First-principles data

Formula & Space group & Case & expt. & Method & Remark & Result \\
\hline
MgZnCo$_{4}$S$_{8}$ & F$\bar{4}$3m, No. 216 & - & - & CHGNet 0.3.0 (machine-learned potential) & - & volume 16.3 Å³ per atom \\
CdHfSi$_{2}$O$_{7}$ & C2, No. 5 & - & - & DFT-PBEsol & doubtful: two programs disagree under PBEsol & refractive index at 193 nm 2.127 \\
ZrTaSnS$_{6}$ & Cm, No. 8 & (001)-plane biaxial strain: +1%, cell clamped out of plane & - & TM & - & density of states within about 0.2 eV of the Fermi level 0.274 states/eV per atom \\
ZrS$_{2}$ & Pca2$_{1}$, No. 29 & - & ZrS2 (1T, P-3m1): band gap = 1.7 eV & DFT (LDA) & - & calculated band gap 0.79 eV \\
UMn$_{4}$Al$_{8}$ & I4/mmm, No. 139 & - & volume = 15.17 Å³/atom (diffraction) & DFT-PBEsol & doubtful & volume 14.7 Å³ per atom \\
LuSiNO2 & Imma & - & - & DFT-r2SCAN & - & energy of formation -2.53 eV per atom \\
Mo$_{2}$W$_{2}$S$_{5}$Te$_{3}$ & P3m1, No. 156 & - & - & rVV10 & - & energy of formation -0.56 eV per atom \\
Hf$_{6}$RhPb$_{2}$ & P$\bar{6}$2m, No. 189 & [0001] axis strained uniaxially by +2% & - & DFT-r2SCAN & - & mean transverse strain -0.687 % \\
NiAg$_{6}$ & R$\bar{3}$m, No. 166 & - & - & EAM (force field) & without LO-TO splitting & top optical phonon 162 cm⁻¹ \\
Ca3MgZn3 & Imm2 & - & - & PET-OMAD-S (machine-learned potential) & - & bulk modulus 32 GPa \\
RuIr$_{6}$Ag$_{3}$ & P3m1, No. 156 & - & - & DFT-PBEsol & - & density of states within about 0.2 eV of the Fermi level 0.842 states/eV per atom \\
P3-type NaVS$_{2}$ & - & [11$\bar{2}$0] axis strained uniaxially by +1% & unstrained NaVS2 (R3m): a = 3.346, c = 21.02 Å (diffraction) & DFT-PBEsol & not the ground state & lattice constant c 19.88 Å; density 3.253 g/cm³; mean distance to the nearest neighbour 2.517 Å; shortest distance from S to its first shell of neighbours 2.417 Å; longest distance from S to its first shell of neighbours 2.429 Å; mean transverse strain -0.535 % \\